Calculated properties

At the PBE+D3(BJ) level, LiZnGe (P63mc) shows a mean atomic volume of 16 Å^3/atom. Measurements on LiZnGe (P-6m2) find a volume of 16.49 Å³/atom (diffraction).
According to PET-OMat-S (machine-learned potential), tetra-auricupride (AuCu) has a mean atomic volume of 15 Å^3/atom. As measured, AuCu (P4/mmm) has a volume of 14.39 Å³/atom (diffraction).
According to DFT-PBEsol, Heusler LiNi2Sn has a mean atomic volume of 13 Å^3/atom. In experiments on LiNi2Sn (Fm-3m), the volume is 13.25 Å³/atom (diffraction).
At the DFT (LDA) level, Mg2Si (Fm-3m) (-1% biaxial strain in the (110) plane) shows a mean atomic volume of 20 Å^3/atom. In experiments on unstrained Mg2Si (Fm-3m), the volume is 21.22 Å³/atom (diffraction).
At the PET-OMAD-S (machine-learned potential) level, K2Mg2SbP (Imma) shows a mean atomic volume of 28 Å^3/atom.
According to DFT-PBEsol, InAl2P2Sb (I-4m2) has a mean atomic volume of 25 Å^3/atom.
According to vdW-DF-cx, antiperovskite Ca3NBi has a mean atomic volume of 23 Å^3/atom. When it is measured, the volume is 23.36 Å³/atom (diffraction).
At the DFT-r2SCAN level, kotulskite (PdTe) (P6_3/mmc) (+0.75% (0001) biaxial strain) shows a mean atomic volume of 22 Å^3/atom. As measured, unstrained PdTe (P63/mmc) has a volume of 21.17 Å³/atom (diffraction).
At the PET-OMAD-S (machine-learned potential) level, B1 CdO (at 8 GPa) shows a mean atomic volume of 12 Å^3/atom. As measured, CdO (Fm-3m) at ambient pressure has a volume of 12.94 Å³/atom (diffraction).
At the PET-OMAD-S+D3(BJ) (machine-learned potential) level, zinc blende BP shows a mean atomic volume of 11 Å^3/atom. Experiment gives it a volume of 11.77 Å³/atom (diffraction).
According to DFT-r2SCAN, C15 ZrMo2 (Fd-3m) (at 2.5 GPa) has a mean atomic volume of 18 Å^3/atom. As measured, ZrMo2 (Fd-3m) at ambient pressure has a volume of 18.36 Å³/atom (diffraction).
At the DFT-r2SCAN level, NaReO4 (I41/a) shows a mean atomic volume of 14 Å^3/atom.
At the PBEsol+D3 level, zinc-blende CdS (F-43m) shows a mean atomic volume of 24 Å^3/atom. As measured, CdS (F-43m) has a volume of 24.81 Å³/atom (diffraction).
At the optB88-vdW level, AlBAs2 (P-4m2) (+0.5% [100] uniaxial strain) shows a mean atomic volume of 19 Å^3/atom.
At the DFT (LDA) level, CaMg2As2 (P-3m1) (at 1 GPa) shows a mean atomic volume of 22 Å^3/atom. In experiments on CaMg2As2 (P-3m1) at ambient pressure, the volume is 23.26 Å³/atom (diffraction).
At the PBE+D3(BJ) level, rutile MgF2 (P4_2/mnm) shows a mean atomic volume of 11 Å^3/atom. Experiment gives it a volume of 10.73 Å³/atom (diffraction).